SnSi4C5 (space group P3m1)
functional: DFT (PBEsol)
electron effective mass: 0.40 m0

TaVN2 (space group P-6m2)
functional: PET-MAD-S 1.6 (machine-learned potential)
mean atomic volume: 9.8 Å³ per atom

Al1 B5 N5 P1 (space group P3m1)
functional: MACE-MPA-0 (machine-learned potential)
lowest optical phonon frequency at Γ (imaginary shown as negative): 136.9 cm^-1

WS2 (space group P63/mmc), at 3 GPa
functional: PBE+D3(BJ)
remark: without LO-TO splitting
highest-frequency Γ mode without LO–TO splitting: 447 cm^-1
measured: WS2 (P63/mmc) at ambient pressure: highest zone-centre phonon = 438.3 cm⁻¹ (powder, 300 K, infrared reflectance)